{"compound": "cubic AlLaO3", "space_group": "Pm-3m", "system": "+2% uniaxial strain along [110]", "method": "MACE-MPA-0+D3(BJ) (machine-learned potential)", "atomic volume [Å³ per atom]": 11.0, "measured": "unstrained AlLaO3 (Pm-3m): volume = 11.08 Å³/atom (diffraction)"}
{"compound": "FeCoSi4", "space_group": "R-3m", "system": "-1.2% biaxial strain in the (0001) plane", "method": "MACE-MPA-0 (machine-learned potential)", "atomic volume [Å³ per atom]": 12.8}